{"compound": "W3Te4", "space_group": "R-3", "method": "r2SCAN+rVV10", "volume per atom [Å³/atom]": 25.7}
{"compound": "Li3PaSn2S6", "space_group": "C2/m, No. 12", "method": "r²SCAN", "volume per atom [Å³/atom]": 21.7}
{"compound": "Sr8InSn2", "space_group": "C2/m, No. 12", "method": "r²SCAN", "volume per atom [Å³/atom]": 41.4}
{"compound": "C34H22N2S6", "space_group": "P-1, No. 2", "method": "r2SCAN+rVV10", "volume per atom [Å³/atom]": 10.4}
{"compound": "Rb2Pu2TiSe6", "space_group": "C2/m, No. 12", "method": "r2SCAN+rVV10", "volume per atom [Å³/atom]": 31.4}
{"compound": "NaInTe", "space_group": "Cmcm, No. 63", "method": "r2SCAN+rVV10", "volume per atom [Å³/atom]": 31.4}
{"compound": "Pd5Ag2Au4", "space_group": "P-1, No. 2", "method": "r²SCAN", "volume per atom [Å³/atom]": 16.2}
{"compound": "CaBiS2Cl", "space_group": "C2/m", "method": "r2SCAN+rVV10", "volume per atom [Å³/atom]": 26.0}
{"compound": "Fe3Te2Se", "space_group": "Cmm2, No. 35", "method": "r2SCAN+rVV10", "volume per atom [Å³/atom]": 23.7}
{"compound": "ThV2Si2C", "space_group": "P4/mmm", "method": "r²SCAN", "volume per atom [Å³/atom]": 15.1}
{"compound": "NaAgZrS3", "space_group": "P21/m, No. 11", "method": "r²SCAN", "volume per atom [Å³/atom]": 22.0}
{"compound": "Sc3Ru5Si2", "space_group": "P4/mbm, No. 127", "method": "r²SCAN", "volume per atom [Å³/atom]": 15.4}
{"compound": "La5Sn2Si", "space_group": "Pbam, No. 55", "method": "r²SCAN", "volume per atom [Å³/atom]": 33.3}
{"compound": "Rb3K3Bi2", "space_group": "P3m1, No. 156", "method": "r2SCAN+rVV10", "volume per atom [Å³/atom]": 47.6}
{"compound": "Cu5Ga3", "space_group": "Cmcm", "method": "r²SCAN", "volume per atom [Å³/atom]": 12.7}
{"compound": "FeNi9Ga2", "space_group": "P4/mmm, No. 123", "method": "r²SCAN", "volume per atom [Å³/atom]": 11.0}
{"compound": "MnSc2VO6", "space_group": "P1, No. 1", "method": "r2SCAN+U", "volume per atom [Å³/atom]": 11.1}
{"compound": "Y2Cu3AuGe4", "space_group": "P-4m2", "method": "r²SCAN", "volume per atom [Å³/atom]": 17.5}
{"compound": "RbNaAg2Se2", "space_group": "P-3m1, No. 164", "method": "r2SCAN+rVV10", "volume per atom [Å³/atom]": 24.8}
{"compound": "Zr2MnSi2", "space_group": "C2/m, No. 12", "method": "r²SCAN", "volume per atom [Å³/atom]": 16.8}
{"compound": "Y6Ru5Ga", "space_group": "Immm", "method": "r²SCAN", "volume per atom [Å³/atom]": 20.0}
{"compound": "NaAu2F7", "space_group": "C2/c", "method": "r²SCAN", "volume per atom [Å³/atom]": 15.4}
{"compound": "K6SrO4", "space_group": "P63mc, No. 186", "method": "r²SCAN", "volume per atom [Å³/atom]": 20.9}
{"compound": "C7H12O2", "space_group": "P21, No. 4", "method": "r2SCAN+rVV10", "volume per atom [Å³/atom]": 8.1, "expt.": "volume 8.64 Å³/atom (150 K, diffraction)"}
{"compound": "Pd2CuZn8", "space_group": "P-1, No. 2", "method": "r²SCAN", "volume per atom [Å³/atom]": 13.7}
{"compound": "GdHoCu2O2Se2", "space_group": "P4mm, No. 99", "method": "r²SCAN", "volume per atom [Å³/atom]": 16.4}
{"compound": "Ba2SrBiO6", "space_group": "P-31c, No. 163", "method": "r²SCAN", "volume per atom [Å³/atom]": 19.4}
{"compound": "CaCuNiF6", "space_group": "P42nm", "method": "r2SCAN+U", "volume per atom [Å³/atom]": 12.6}
{"compound": "Fe3Co", "space_group": "Cmcm, No. 63", "method": "r²SCAN", "volume per atom [Å³/atom]": 11.4}
{"compound": "CoSeCl", "space_group": "P3m1", "method": "r2SCAN+rVV10", "volume per atom [Å³/atom]": 18.9}
{"compound": "Cu2BeGeS4", "space_group": "I-42m, No. 121", "method": "r²SCAN", "volume per atom [Å³/atom]": 17.1}
{"compound": "Mg5AuIn", "space_group": "P4/mmm", "method": "r²SCAN", "volume per atom [Å³/atom]": 21.6}